Calculated properties

HSE06 run on Au1 Ge1 Rh1 S4 in #74 finished: lattice parameter along the a axis = 7.151 angstrom, b-axis lattice constant = 7.213 angstrom, unit cell dimension c = 9.964 angstrom, density ρ = 6.471 g/cm3, avg. NN distance rNN = 2.373 angstrom, min. Au–1NN distance = 2.414 angstrom
HSE06+D3 run on C5H4N2O2 in #11, [010] axis strained uniaxially by -2% finished: lattice parameter along the a axis = 5.985 angstrom, b-axis lattice constant = 6.086 angstrom, unit cell dimension c = 7.433 angstrom, density ρ = 1.642 g/cm3, avg. NN distance rNN = 1.153 angstrom, min. N–1NN distance = 1.323 angstrom; vs measured: C5H4N2O2 (P21/m): a = 6.008, b = 6.352, c = 7.483 Å (single crystal, 293 K, single-crystal X-ray diffraction, on the paper's own axes)